DFT results

We ran r²SCAN on Si2Ge3C (space group Imm2, #44) (+0.5% biaxial strain in the (001) plane) and found that its calculated band gap Eg is 0.00 eV. We ran BEEF-vdW on ScNi4Pb (space group Cmmm, #65) (on the lattice of ScNi4Ga) and found that its calculated band gap Eg is 0.00 eV. When CsAlS2 (space group C2/c, #15) is calculated with HSE, the calculated band gap Eg is 4.56 eV. We ran vdW-DF-cx on Mn3Si (space group Fm-3m, #225) and found that its calculated band gap Eg is 0.00 eV. Experimentally, it has a band gap of 0 eV (metallic, no gap). When Y2ZnGe3 (space group P-6m2, #187) is calculated with r²SCAN, the calculated band gap Eg is 0.00 eV. When ordered ZnSe0.5Te0.5 (space group R3m, #160) is calculated with HSE, the calculated band gap Eg is 1.53 eV. Experimentally, ZnSe0.5Te0.5 (alloy, F-43m) has a band gap of 2.12 eV. We ran M06-SX on W2Se3Te (space group P3m1) (+3% biaxial strain in the (0001) plane, other dimensions held) and found that its calculated band gap Eg is 0.84 eV. We ran DFT-LDA on Li2ZnSiSe4 (space group I-4, #82) (on the lattice of Li2CdSiSe4) and found that its calculated band gap Eg is 2.46 eV. We ran HSE06@PBE on rock salt MgS and found that its calculated band gap Eg is 3.88 eV. We ran HSE on spinel ZnIn2O4 and found that its calculated band gap Eg is 2.95 eV. We ran HSE on SrMgPdGe2 (space group I-4m2, #119) and found that its calculated band gap Eg is 0.00 eV. We ran HSE on VWCu2 (space group Cmmm) and found that its calculated band gap Eg is 0.00 eV. We ran HSE on Lu2O2Te (space group P-3m1) and found that its calculated band gap Eg is 1.05 eV. When HgBe3S2Se2 (space group Cmm2) is calculated with r²SCAN, the calculated band gap Eg is 2.13 eV. When hexagonal NbB2 (+3.6% shear strain between [11-20] and [0001]) is calculated with HSE, the calculated band gap Eg is 0.00 eV. In experiments on unstrained NbB2 (P6/mmm), the band gap is 0 eV (a metal, no gap). We ran r²SCAN on Ag2Cu5Al (space group I4/mmm, #139) and found that its calculated band gap Eg is 0.00 eV.